DFT results

r2SCAN+rVV10 predicts that Rb2Hg3Sn2F12 (C2/m) has a computed Kane parameter Ep for the transition across the lowest direct bandgap of 3.16 eV.

r2SCAN meta-GGA gives Heusler Co2MnSi a ΔHf of -0.49 eV atom⁻¹. Measurements on it find a formation enthalpy of -169 kJ/mol (at 298 K, by direct synthesis calorimetry).

r2SCAN meta-GGA predicts that SrTi3Sn5 (P6/mmm) has a ΔHf of -0.38 eV atom⁻¹.

r2SCAN+rVV10 gives CsAuSe (Cmcm) a crystal density of 6.49 g/cm3, a decomposition energy (negative if stable) of -35 meV atom⁻¹ and an energy of cohesion of 3.29 eV atom⁻¹.

r2SCAN meta-GGA predicts that bismuth orthoborate (BiBO3) (R3m) has a ΔHf of -1.94 eV atom⁻¹.

HSE06 hybrid DFT gives Ba2PbTeO6 (R-3) a computed bandgap energy of 3.06 eV.

DFT (PBEsol) gives Li2Ga3 (P4/mbm) a magnetic moment per atom of 0.00 μB per atom.

r2SCAN meta-GGA gives niobium(IV) selenide (NbSe2) (P63/mmc) (remark: the magnetic order is undecided) a magnetic moment per atom of 0.12 μB per atom.

r2SCAN+rVV10 gives YZn3 (Pnma) a volume of 17.8 A^3/atom. In the lab, it shows a volume of 18.62 Å³/atom (diffraction).

r2SCAN+rVV10 predicts that ordered Ba1.5Ca0.5Sb (Immm) has a magnetic moment per atom of 0.00 μB per atom.

r2SCAN meta-GGA predicts that Mg2PtSi (P63/mmc) (element: Pt) has a mean screening shift of the Pt 4f7/2 core level of 0.80 eV.

r2SCAN meta-GGA gives LuMgAl (P-62m) a ΔHf of -0.29 eV atom⁻¹.

HSE06 hybrid DFT gives Sr2BiVO6 (Cmc21) a computed bandgap energy of 4.18 eV.

r2SCAN+rVV10, harmonic predicts that TlScSe2 (P-3m1) (element: Tl) has a lowest zone-center optical phonon frequency (dispersion-corrected r2SCAN, negative if imaginary) of 41 cm^-1, a highest q = 0 phonon frequency from the analytic part of the r2SCAN dynamical matrix of 273 cm^-1, a softest cell-doubling zone-boundary phonon in r2SCAN (imaginary frequencies given as negative) of 26 cm^-1, a phonon ω_min (r2SCAN, negative if imaginary, else 0) of 0 cm^-1, a phonon cutoff frequency from r2SCAN of 301 cm^-1 and a centre of gravity of the r²SCAN vibrational density of states of 122 cm^-1.

r2SCAN+rVV10 gives CsNbS3 (P63mc) a volume of 27.6 A^3/atom.

HSE06 hybrid DFT predicts that CsRbGe2Br6 (R3) has a computed lowest direct bandgap of 1.97 eV.